Computed values

We ran DFT (LDA) on Na3Ag2 (P4/mmm) and found that its volume is 22.2 Å³ per atom.
When Ga1 In3 Te4 (I-42m) is calculated with DFT-PBEsol, the volume is 29.5 Å³ per atom.
When Cu2CoSnS4 (Fmm2) (+1% uniaxial strain along [010]) is calculated with PET-OMat-S (machine-learned potential), the volume is 19.8 Å³ per atom. Experiment gives unstrained Cu2CoSnS4 (I-42m) a volume of 19.63 Å³/atom (diffraction).
When BeGa2O4 (P21/m) (+1.2% biaxial strain in the (001) plane) is calculated with DFT-PBE, the volume is 11.8 Å³ per atom.